Computed values

UMgRa2O6 (space group Fm-3m, No. 225)
functional: HSE06
computed band gap E_g: 3.82 eV

ReTiCa2O6 (space group C2/m, No. 12)
functional: r2SCAN
enthalpy of formation: -2.87 eV atom⁻¹

rhombohedral BiFeO3 (space group R3c)
functional: r2SCAN
bulk modulus B_0: 109 GPa
experiment: bulk modulus = 100 GPa (powder, synchrotron XRD in a diamond anvil cell at room temperature)

PdMnKF5 (space group Amm2, No. 38)
functional: r2SCAN+U
volumetric mass density: 4.21 g/cc